crystal  symmetry  system  method  result  experimental value
La3HfBi5  P63/mcm  -  r2SCAN  formation energy -0.96 eV per atom  -
cubic TaGaF6  Fm-3m, #225  -  PBE0  calculated band gap 6.46 eV  -
YFe2AsF4  C2  -  r²SCAN+U  largest atomic moment 3.18 μB; magnetisation 0.00 T; lead of parallel spins over the best other order -93.3 meV per magnetic atom  -
monoclinic V2SrBa2O8  C2/m, #12  -  r2SCAN  density 4.11 g/cm³; energy above competing phases 120 meV/atom; cohesive energy 5.94 eV/atom  -
Cr2PdPt  P4/mmm  -  PBE  volume 14.2 Å³ per atom  -
cubic Be3Co  Fm-3m, #225  -  r2SCAN  volume 8.2 Å³ per atom  -
cubic VO2  Pa-3, #205  -  PBE  largest atomic moment 0.92 μB; magnetisation 0.42 T; size of the spin polarisation at Fermi level 100 %; lead of parallel spins over the best other order 77 meV per magnetic atom  -
CrB-type MnB  -  transition: Curie  PBE linear response  Curie-Weiss temperature by linear response 972 K  MnB (Pnma): Curie-Weiss temperature = 579 K (from the paramagnetic susceptibility, on a polycrystal)